Simulation summary

[r2SCANh] InAl₃P₃As in P3m1, no. 156: calculated smallest direct gap = 2.569 eV
[PBEsol] MoWC₂ in P6₃/mmc, no. 194: resistivity from phonons at 300 K (in the basal plane) = 33.32 μΩ cm, resistivity from phonons at 300 K (along c) = 28.09 μΩ cm, electron-phonon coupling constant λ = 0.374, electrons' mean free path at 300 K = 6.846 nm
[BEEF-vdW] Si₂CSn in Fmm2, no. 42, +3% biaxial strain in the (010) plane: volume = 20.0 Å³ per atom
[r2SCAN+D3(BJ)-ATM] CdZn₃W₄O₁₆ in P2, no. 3, +1% biaxial strain in the (100) plane: calculated smallest direct gap = 3.426 eV
[r2SCAN+D4] AgInAt₄ in I4̄, no. 82, +1.6% biaxial strain in the (001) plane, other dimensions held: calculated smallest direct gap = 1.744 eV
[PBEsol] Si₄C₃Ge in P4̄3m, no. 215: volume = 12.6 Å³ per atom
[PBEsol+DMFT] Ba₂Ni₂In in R3̄m, no. 166: largest lasting moment of a d shell in the paramagnet = 0.059 μB, largest instantaneous moment of a d shell = 0.920 μB, mass enhancement of the quasiparticles = 1.143
[PBEsol] SnSi2Ge3N8 in Pm: mean electronic relative permittivity = 5.084, long-wavelength refractive index (mean over directions) = 2.255
[AM05] YAlOSe₂ in P4/nmm, no. 129: hole mass (harmonic mean over directions) = 0.419 m_e
[LDA] L12 TiCo₃, -1.2% biaxial strain in the (111) plane: volume = 10.4 Å³ per atom [lab value: unstrained TiCo3 (Pm-3m): volume = 11.38 Å³/atom (diffraction)]
[HSE06] NbRuNiAl in I4̄m2, no. 119, at 6 GPa: volume = 13.5 Å³ per atom
[MACE-MPA-0 (machine-learned potential)] Lu₂S in P4/nmm, no. 129: elastic constant C44 = 39.02 GPa, Poisson's ratio (Hill average) = 0.257, longitudinal speed of sound in a polycrystal = 3.545 km/s, transverse speed of sound in a polycrystal = 2.028 km/s, elastic Debye temperature = 234.3 K